DFT results

r2SCAN gives ordered Mg0.5Hg0.5Te (space group R3m) a lattice constant a of 4.624 angstrom, a c-axis length of 22.43 angstrom, a crystal density of 5.758 g cm⁻³, an average nearest-neighbour interatomic distance of 2.812 angstrom and a smallest interatomic separation of 2.799 angstrom.
PBE predicts that a neutral nickel antisite on the boron site in lanthanum nickel borocarbide (space group I4/mmm) (vs. pure elements, 30 atoms/cell) (remark: doubtful: it includes the strain energy of another functional's geometry) has a formation energy E_f of 2.14 eV.
SevenNet-l3i5 (machine-learned potential) gives ordered Ba0.5Sr0.5HfO3 (space group Fm-3m) a V/N of 14.5 A^3/atom.
PBE gives the CuPt-ordered InAs0.5Sb0.5 (11-20) surface (6.8-Å-thick slab) an E_vac − E_VBM of 4.74 eV.
r2SCAN predicts that a neutral vacant potassium site in ordered Cs0.25K0.75I0.25Br0.75 (space group Pm-3m) (vs. pure elements, 32 atoms/cell) has a formation energy E_f of 4.94 eV.
PBEsol gives the CoAl6 (100) surface (space group I4/mmm) (4.2-Å-thick slab) a vacuum work function of 4.22 eV.
PBE+rVV10L predicts that an isolated sheet of Td-tungsten telluride (N = 3 layers) has a calculated energy gap of 0.00 eV. Experimentally, WTe2 (1T' monolayer, Pmn21) has a band gap of 0.06 eV (monolayer, film, doped, ARPES).
LDA gives Sn3SeS5 (space group R3) (remark: doubtful: it includes the strain energy of another functional's geometry) an E_form of -0.49 eV atom⁻¹.
LDA predicts that substitutional indium on the zinc site in ordered Mg0.6Zn0.4O (space group I4/mmm) (doped with 25% indium) (remark: doubtful) has a net μ_spin per cell of 0.001 Bohr magnetons and a maximum local spin moment of 0.000 Bohr magnetons.
PBE gives the chalcopyrite copper aluminum telluride (110) surface (8.6-Å-thick slab) a calculated minimum direct energy gap of 1.281 eV. As measured, bulk CuAlTe2 (I-42d) has a band gap of 2.06 eV (approximate).
PBE+D3(BJ) gives ordered In0.5Ga0.5Se (space group P6_3mc) a calculated minimum direct energy gap of 0.391 eV.
r2SCAN gives substitutional lead on the indium site in Ba3In2O5F2 (space group I4/mmm) (1 in every 4 substituted) (remark: doubtful) a net μ_spin per cell of 0.375 Bohr magnetons and a maximum local spin moment of 0.048 Bohr magnetons.